First-principles data

At the r2SCAN+rVV10 level, Y3CI4 (C2/m, #12) shows a net transport spin polarization along the majority-spin direction of 0.0 %, a square root of the Fermi-surface average of v_F² of 3.75 10⁵ m/s, a min. plasma freq. over all directions of 0.32 eV, a ρλ of 70.4 10⁻¹⁶ Ω m², a resistivity × electron MFP, best axis of 24.4 10⁻¹⁶ Ω m² and a maximum Drude plasma frequency of 2.79 eV.

At the r2SCAN level, Ba2ZnTeO6 (Fm-3m, #225) shows an elastic shear modulus of 60 GPa and an E-modulus of 156 GPa.

At the r2SCAN level, the titanium aluminum silicide Ti2AlSi3 (Amm2, #38) shows a ρ of 3.94 g/cm3, an energy relative to competing phases of 7 meV atom⁻¹, an atomization energy per atom of 5.05 eV per atom and an electronic density of states at the Fermi level N(EF) of 0.33 per eV per atom.

At the r2SCAN level, Cu2SiSeS2 (Imm2, #44) shows a highest hole effective mass in any crystal direction of 14.007 mₑ, a splitting between the top two valence bands at the VBM of 0.92 eV and a mean effective mass m* of the heavier charge carrier of 0.85 mₑ.

At the r2SCAN+rVV10 level, Mo2O6·H2O (R3, #146) shows a net spin moment of 0.00 μB per atom.

At the HSE06 level, MgSnSeBr2 (Cmcm) shows a computed minimum vertical gap between the valence and conduction bands of 3.16 eV.

According to DD-r2SCANH with spin-orbit coupling, pyrite-type RuS2 has a DD-r²SCANH Eg(min. direct) − Eg(fundamental) of 0.30 eV.

At the rev-vdW-DF2 level, NbOBr2 (C2, #5) shows a computed minimum vertical gap between the valence and conduction bands of 0.90 eV.

According to r2SCAN, of the electrons alone, at long wavelengths, wurtzite GaN has a birefringence of 0.035 and a refractive index n of 2.323. When it is measured, the refractive index is 2.5 (wurtzite, 298 K, near band gap energy).

According to PBEsol, intermetallic Sc2RuBe (P4/mmm, #123) has a net spin moment of 0.00 μB per atom.

According to r2SCAN, CsSb(PO4)2 (R-3, #148) has a net spin moment of 0.00 μB per atom.

At the r2SCAN level, the zirconium tantalum iridium nitride Zr3Ta2Ir3N (P6_3/mcm, #193) shows a net spin moment of 0.00 μB per atom.

At the r2SCAN level, rhombohedral BaBiO3 (R-3, #148) shows a ρ of 7.90 g/cm3 and an atomization energy per atom of 4.56 eV per atom. In the lab, BaBiO3 (orthorhombic) shows a density of 7.88 g/cm³.

At the r2SCAN level, the magnesium tantalum nitride Mg2TaN3 (Cmc2_1, #36) shows an electronic part of the relative permittivity (εel) of 4.89, a lowest optical phonon frequency at Γ of 136 1/cm, a max. Gamma-point phonon frequency (incl. LO/TO splitting) of 873 1/cm and a mean infrared-active phonon frequency of 444 1/cm.

According to HSE06, Na2GaAlSi2O8 (P-4, #81) has a computed minimum vertical gap between the valence and conduction bands of 6.39 eV.

According to r2SCAN+U, perovskite NaMnF3 has a ρ of 3.55 g/cm3 and an energy relative to competing phases of -8 meV atom⁻¹. As measured, it has a density of 3.508 g/cm³ (X-ray density).

At the vdW-DF-cx level, Mo2CF2 (P-3m1, #164) shows a net spin moment of 0.00 μB per atom.

At the r2SCAN level, the barium palladium hydride Ba2PdH5 (I4mm, #107) shows a net spin moment of 0.00 μB per atom.

At the r2SCAN, of the electrons alone level, the thallium calcium bromide TlCaBr3 (Cmcm, #63) shows a birefringence of 0.006 and a refractive index n of 1.946.

At the r2SCAN's bands with HSE06+D3's correction to the gap (without spin-orbit coupling) level, SnGeI4 (P21) (temperature: 300, doping: 20) shows a computed energy gap Eg of the underlying band structure (overlap taken as negative) of 1.59 eV.

According to HSE06, the potassium lithium yttrium fluoride K2LiYF6 (Fm-3m, #225) has an atomic volume of 15.1 Å³ per atom.

According to r2SCAN, the lithium titanium chloride Li2TiCl6 (P-31m, #162) has an atomic volume of 20.4 Å³ per atom.

At the r2SCAN level, intermetallic LuPt2Au (I4/mmm, #139) shows a ρ of 18.10 g/cm3, an atomization energy per atom of 5.73 eV per atom and an electronic density of states at the Fermi level N(EF) of 0.304 per eV per atom.

At the r2SCAN+rVV10, from the optical spectrum level, Y2SbO2 (P-3m1, #164) shows a plasma frequency of the Drude term of 4.05 eV.

According to r2SCAN, the yttrium gallium oxide Y3GaO6 (Cmc2_1, #36) has a net spin moment of 0.00 μB per atom.

At the r2SCAN level, the nickel titanium sulfide NiTiS2 (P-4m2, #115) shows a formation energy per atom of -1.11 eV per atom.

At the r2SCAN+rVV10 level, Hg3Ga2S2Br4 (P-1, #2) shows a formation energy per atom of -0.66 eV per atom.

At the RPBE level, half-Heusler MgCuSn (compare: mixture) shows a V0 (RPBE) of 20.99 Å³ per atom and a RPBE enthalpy of formation ΔHf at 0 K of -0.160 eV per atom. Experiment gives it a volume of 20.09 Å³/atom (diffraction).

According to PBE, the thallium platinum titanium sulfide Tl2PtTiS4 (I4/mcm, #140) has a net spin moment of 0.00 μB per atom.

At the r2SCAN+rVV10 level, the rubidium zirconium selenide Rb2Zr3Se5 (P-3m1, #164) shows an atomic volume of 25.4 Å³ per atom.

At the r2SCAN level, breithauptite (NiSb) (P6_3/mmc, #194) shows an atomic volume of 17.1 Å³ per atom. Experimentally, it has a volume of 17.22 Å³/atom (diffraction).

At the r2SCAN level, the barium zinc arsenide BaZn4As3 (P4/mmm, #123) (nonmagnetic calculation) shows an atomic volume of 21.7 Å³ per atom.